Calculated properties

Bi8Se3Te in P3m1, No. 156 was studied in rVV10, where its DOS within ~0.4 eV of E_F equals 0.532 states/eV per atom.
Within DFT (PBEsol), Pb3Hf2SnO9 in P3m1, No. 156 is found to have a m_e* of 0.35 m₀.
Within rev-vdW-DF2, ZrPtS2Se2 in P-3m1, No. 164 (remark: without LO-TO splitting) is found to have an ω_max(Γ) of 322 1/cm.
Within DFT (PBE), ZrWCB in R3m, No. 160 (+2.25% shear strain between [0001] and [1-100]) is found to have a nearest-neighbor distance averaged over all atoms of 2.230 Å, a shortest W–neighbor distance in the first coordination shell of 2.194 Å and a largest W–ligand distance in the first coordination shell of 2.255 Å.
Within r2SCANh, GaAl3N4 in P-43m, No. 215 is found to have a computed bandgap of 4.6 eV. Experiment gives Al0.75Ga0.25N (alloy, wurtzite, P63mc) a band gap of 5.25 eV (film, 300 K, deep-UV photoluminescence).
cubic perovskite CsMgF3 was studied in hybrid DFT (HSE06), where its computed minimum vertical band gap equals 8.976 eV.
Hf3ZrO8 in P-42m was studied in DFT (PBEsol), where its lowest zone-centre optic mode frequency (negative when imaginary) equals 83.02 1/cm, its average high-frequency dielectric constant equals 5.251, its static refractive index n(0) averaged over directions equals 2.292 and its birefringence (n_e − n_o) equals -0.109.
Within DFT (PBEsol), MgZnSc4O8 in F-43m (-2.4% uniaxial strain along [001]) is found to have a m_e* of 0.57 m₀.
Within DFT (PBE), Al6PAs3Sb2 in P3m1, No. 156 is found to have a c13 of 29.17 GPa, a c33 of 131.4 GPa, a c44 of 28.36 GPa, a Poisson's ratio from the Hill-averaged bulk and shear moduli of 0.260, an empirical Vickers hardness estimate of 5.273 GPa and a longitudinal wave speed c_L in a polycrystal of 5.444 km/s.
Within DFT (LDA), Ba2Zr2Co3O8 in I4/mmm, No. 139 (remark: doubtful) is found to have a largest local magnetic moment (spin contribution) of 1.223 μ_B.
MgHgI4 in P-4m2, No. 115 (-0.75% biaxial strain in the (001) plane) was studied in optB88-vdW, where its computed bandgap equals 1.8 eV.
Rb4Mn3ZnF12 in Im-3m was studied in DFT (r2SCAN), where its total magnetic moment per atom equals 0.2 Bohr magnetons per atom.
Within PW91, Fe4STe3 in P4mm is found to have a DOS within ~0.2 eV of E_F of 0.686 states/eV per atom, a DOS spin polarization near E_F of -8.23 % and a largest local magnetic moment (spin contribution) of 1.866 μ_B.
Within DFT (PBE), InGa2AlO6 in R3, No. 146 (+0.75% biaxial strain in the (0001) plane) (remark: doubtful: the k-points may have missed a band edge, or a crossing of bands) is found to have a directionally averaged hole effective mass (harmonic mean) of 1.892 m₀.
Ga5NP2As2 in R3m, No. 160 was studied in DFT (r2SCAN), where its unit-cell parameter a equals 3.802 Å, its c equals 46.49 Å, its ρ equals 4.918 g/cm³ and its nearest-neighbor distance averaged over all atoms equals 2.261 Å.
Within HSE06@PBE, GeF2 in Pnma is found to have a computed minimum vertical band gap of 5.586 eV.
Within SCAN, ScInAlN3 in Cm (-3.6% biaxial strain in the (001) plane) is found to have a computed minimum vertical band gap of 2.451 eV.
Within DFT (PBE), cubic ZnS is found to have an atomic volume of 20 Å^3/atom. As measured, ZnS (F-43m) has a volume of 19.09 Å³/atom (diffraction).
InGaN2 in Cm, No. 8 was studied in SevenNet-l3i5 (machine-learned potential), where its atomic volume equals 14 Å^3/atom.
Within DFT (PBE), CdFeTe2 in P-4m2, No. 115 is found to have an E_f of -0.1 eV/atom.
MoC in P63/mmc (at 10 GPa) was studied in PET-MAD-S 1.6 (machine-learned potential), where its atomic volume equals 10 Å^3/atom.
Within MS2, RbMgNdHg in F-43m, No. 216 (remark: not the ground state) is found to have a total magnetic moment per atom of 1.1 Bohr magnetons per atom.
Pr2TiCoO6 in Fm-3m, No. 225 was studied in DFT (PBEsol), where its DOS within ~0.2 eV of E_F equals 1.917 states/eV per atom, its DOS spin polarization near E_F equals 83.49 % and its largest local magnetic moment (spin contribution) equals 2.072 μ_B.
Within DFT (PBEsol), GeSi5C5Sn in P3m1 is found to have an atomic volume of 13 Å^3/atom.
TiO2(B) (-3% uniaxial strain along [010], other dimensions held) was studied in DFT (PBEsol) (remark: doubtful), where its directionally averaged hole effective mass (harmonic mean) equals 3.075 m₀. In experiments on unstrained TiO2 (anatase, I41/amd), the hole mass is 0.8 m_e.
Within DFT (r2SCAN), Pb3SnZr2O9 in Cmmm, No. 65 is found to have an E_f of -2.4 eV/atom.
Within SevenNet-l3i5 (machine-learned potential), spinel MgV2O4 in Fd-3m (remark: not the ground state) is found to have an atomic volume of 11 Å^3/atom. In the lab, it shows a volume of 10.66 Å³/atom (diffraction).
Ca2Cd2SbAsI2 in Fmm2, No. 42 (+2.4% shear strain between [001] and [100]) was studied in PBE0@PBE, where its computed bandgap equals 2.4 eV.
Ba2CrSO6 in I4/mmm was studied in DFT (r2SCAN), where its largest local magnetic moment (spin contribution) equals 3.670 μ_B.
Within SevenNet-l3i5 (machine-learned potential), LuYZrTa in Pmm2, No. 25 is found to have a G_VRH of 22.51 GPa, a Hill-averaged Young's modulus of 61.88 GPa, a Poisson's ratio from the Hill-averaged bulk and shear moduli of 0.374, a longitudinal wave speed c_L in a polycrystal of 3.537 km/s, a polycrystalline shear wave velocity of 1.584 km/s and a Debye temperature Θ_D from the average sound velocity of 182.4 K.
Within PET-OMat-S (machine-learned potential), BaCa2Sb2 in Cmc2_1, No. 36 is found to have an E_f of -1.0 eV/atom.
AlB3N2P2 in P3m1, No. 156 (at 0.5 GPa) was studied in PBE+D3(BJ), where its atomic volume equals 10 Å^3/atom.